Computed values

| compound | space group | case | observed | method | remark | computed energy gap [eV] |
|---|---|---|---|---|---|---|
| W6PtAl | Pm-3, no. 200 | - | - | r2SCAN+rVV10 | - | 0.00 |
| CoNiGe2 | Pmc21, no. 26 | -0.5% [010] uniaxial strain | - | DFT-LDA | - | 0.00 |
| zincblende ZnSe | - | +3% (111) biaxial strain, out-of-plane dimension fixed | unstrained ZnSe (zincblende, F-43m): band gap = 2.7 eV (298 K) | HSE06@PBE | - | 1.75 |
| ordered Ge0.5Si2.5N4 | Pm, no. 6 | +2% (001) biaxial strain, out-of-plane dimension fixed | - | DFT (PBEsol) | - | 3.61 |
| 4H-Si | P63/mmc | - | Si (diamond, Fd-3m): band gap = 1.12 eV (300 K) | DFT (PBE) | - | 0.60 |
| thiospinel CuV2S4 | - | under 1.5 GPa pressure | CuV2S4 (spinel, Fd-3m) at ambient pressure: band gap = 0 eV (a metal, no gap) | HSEsol | - | 0.00 |
| Cu | Fm-3m, no. 225 | biaxially strained by +1.5% in the (110) plane | unstrained Cu (Fm-3m): band gap = 0 eV (a metal, no gap) | WC | - | 0.00 |
| H2CdO2 | P-3m1, no. 164 | -0.5% [0001] uniaxial strain | H2CdO2 (P-3m1): band gap = 4.45 eV (nanostructure, 40 nm, optical absorption) | DFT-LDA | - | 1.45 |
| ordered CrW0.5Mo0.5N2 | P3m1, no. 156 | biaxially strained by -3.6% in the (0001) plane | - | DFT (r2SCAN) | doubtful | 0.00 |
| TaSi | P63/mmc, no. 194 | - | - | DFT-LDA | - | 0.00 |
| ordered Mg0.75Zn0.25Te | Cmmm, no. 65 | uniaxial strain ∥ [001]: +3%, transverse dimensions constant | - | HSE06@PBE | - | 0.75 |
| Ba2TiPbO6 | Amm2 | +1.5% biaxial strain in the (001) plane, other dimensions held | - | DFT (PBE) | - | 0.36 |
| Ba3ZrTi2O9 | Cmmm, no. 65 | +1.6% [100] uniaxial strain | - | DFT (PBE) | - | 1.92 |
| NiSnAs2 | R3m | -1% uniaxial strain along [11-20] | - | DFT (PBE) | - | 0.00 |
| NdCoB2 | Pmn21 | - | - | DFT (PBE) | - | 0.00 |
| Ru2GeSi | P21 | +1.5% uniaxial strain along [010] | unstrained RuSi0.5Ge0.5 (alloy, P213): band gap = 0.2 eV (electrical transport) | optB86b-vdW | doubtful: the gap is so narrow that the bands may be crossed or inverted | 0.07 |
| Cd3MgZn2O6 | P31m, no. 157 | -1% [11-20] uniaxial strain | - | DFT (r2SCAN) | - | 0.75 |
| KSbO3 | R-3 | - | - | B3LYP | - | 4.86 |
| Pb2RuNbO6 | P4/mmm, no. 123 | - | - | DFT (PBE) | - | 0.00 |
| SnSb2Se2Te2 | - | two-dimensional crystal | - | hybrid DFT (HSE06) | - | 0.51 |
| ordered GaTeCl0.5I0.5 | - | two-dimensional crystal | - | DFT (PBEsol) | - | 1.70 |
| In3Ga2AlAs6 | P-4m2 | +3.6% uniaxial strain along [100], other dimensions held | - | DFT (PBEsol) | - | 0.00 |
| Fe2CoNi | Pmmm | +0.5% uniaxial strain along [010] | - | DFT (PBEsol) | - | 0.00 |
| InBiPF | - | sheet | - | DFT (PBEsol) | - | 0.42 |
| 10H-ZnS | - | - | ZnS (phase not stated): band gap = 3.7 eV (0 K) | DFT (PBE) | - | 2.02 |
| ordered Zr0.5Ti0.5O2 | Cmmm, no. 65 | - | Zr0.5Ti0.5O2 (alloy, Pbcn): band gap = 3.65 eV (diffuse reflectance at room temperature) | GW (G0W0 from LDA) | - | 3.70 |
| GaAlO3 | R-3c, no. 167 | - | GaAlO3 (alloy, R-3c): band gap = 6.45 eV (film, XPS energy-loss onset) | hybrid DFT (HSE06) | - | 4.83 |
| arsenopyrite-type RuSbS | - | - | - | DFT (PBE) | - | 0.95 |
| KLaSn2O6 | P4/mmm | +1.5% biaxial strain in the (110) plane | - | HSE06@PBE | - | 3.25 |
| TiPtSe2Te2 | P-3m1, no. 164 | under 2 GPa pressure | - | hybrid DFT (HSE06) | - | 0.00 |
| MgGeO3 | I4/mcm, no. 140 | under 10 GPa pressure | MgGeO3 (Pbca) at ambient pressure: optical gap = 5.68 eV (polycrystal, 295 K, diffuse reflectance) | PBE+D3(BJ) | - | 2.80 |
| Ga5AlN6 | Cm | -1.2% uniaxial strain along [010] | - | revPBE+D3(BJ) | - | 2.09 |